First-principles data

formula & symmetry & system & theory & result & lab value \\
\hline
PrNi & Cmcm & - & HSE06 & E$_{f}$ -0.27 eV per atom & formation enthalpy -56.2 kJ/mol (298 K, high temperature calorimetry) \\
CsLiSO$_{4}$ & Pnma & - & HSEsol & E$_{f}$ -2.06 eV per atom & - \\
Zn$_{2}$MoO$_{4}$(TeO$_{3}$) & P2$_{1}$ & - & rev-vdW-DF2 & lattice parameter a 5.182 Å; lattice parameter b 8.473 Å; cell parameter along the c axis 7.280 Å; angle β between lattice vectors a and c 99.69 deg & - \\
Tm$_{2}$S$_{3}$ & Ia-3 & - & r2SCANh & E$_{f}$ -2.44 eV per atom & - \\
CaI$_{2}$ & P-3m1 & on the r2SCAN+rVV10 structure & mBJ & computed E$_{g}$^dir 4.88 eV & - \\
UAs$_{2}$ & P4/nmm & - & rVV10 & U spin moment 1.67 μ_B & ordered moment 1.61 μB (for U) \\
Na2ZnGe2Se6 & I4/mcm & - & PBE & computed band gap 1.37 eV & Na2ZnGe2Se6 (tetragonal): band gap 2.36 eV \\
NbS$_{2}$Cl$_{2}$ & C2/m & on the r2SCAN+rVV10 structure & an optimally tuned hybrid with spin-orbit coupling & computed band gap 2.59 eV & band gap 1.89 eV (single crystal, 298 K, indirect, optical absorption) \\